According to LAK, hexagonal ZrO (uniaxial strain ε = +0.8% along [1-100]) has a density of states within about 0.2 eV of the Fermi level of 0.024 states/eV per atom, an energy relative to the unstrained cell of 0.667 meV/atom and a uniaxial stress, positive in tension of 2.297 GPa.
According to PET-OMat-S (machine-learned potential), hexagonal barium sulfide (BaS) in No. 194 has a mean lattice thermal conductivity at 300 K of 3.841 W/(m K), a lattice thermal conductivity across the c axis at 300 K of 3.633 W/(m K), a lattice thermal conductivity along the c axis at 300 K of 4.255 W/(m K) and a mean lattice thermal conductivity at 300 K with a single isotope of each element of 3.856 W/(m K).
At the r2SCAN+rVV10 level, tetragonal SnBiO2I in No. 107 shows a formation energy of -1.31 eV per atom.
According to HISS, monoclinic Sb4Se4TeS in No. 10 ((001)-plane biaxial strain: -1%) has a calculated smallest direct gap of 0.555 eV.
According to PET-OMAD-S+D3(BJ) (machine-learned potential), cubic MgTiRhTl intermetallic in No. 216 has a lowest optical phonon at the zone centre (negative if imaginary) of 156.2 cm⁻¹.
At the r2SCAN+rVV10 level, tetragonal Hf5NbAu2 intermetallic in No. 115 shows a volume of 19.4 Å³ per atom.
At the LDA level, rhombohedral copper indium selenide (CuInSe2) in No. 160 (same cell size and shape as CuInS2) shows a density of states within about 0.2 eV of the Fermi level of 0.066 states/eV per atom.
According to r2SCAN+SOC, Al4NSb3 in I-42m (+1.5% uniaxial strain along [110]) has a volume of 23.0 Å³ per atom.
According to PET-MAD-S 1.6+D3(BJ) (machine-learned potential), cubic SiF4 in No. 217 (at a pressure of 6 GPa) has a lowest optical phonon at the zone centre (negative if imaginary) of 206.0 cm⁻¹.
At the r2SCAN level, tetragonal strontium actinium gallium oxide (SrAcGaO4) in No. 107 shows a density of 7.648 g/cm³, a mean distance to the nearest neighbour of 2.168 Å, a lattice constant a of 3.865 Å, a lattice constant c of 13.03 Å and a mean distance from the Ga site to its 5 nearest neighbours of 1.947 Å.
According to r2SCAN, cubic BaCaTiSnO6 in No. 216 has a calculated band gap of 3.53 eV.
According to HSE12s, hexagonal LaPd2Al3 intermetallic in No. 191 has a calculated band gap of 0.00 eV. When it is measured, the band gap is 0 eV (a metal, no gap).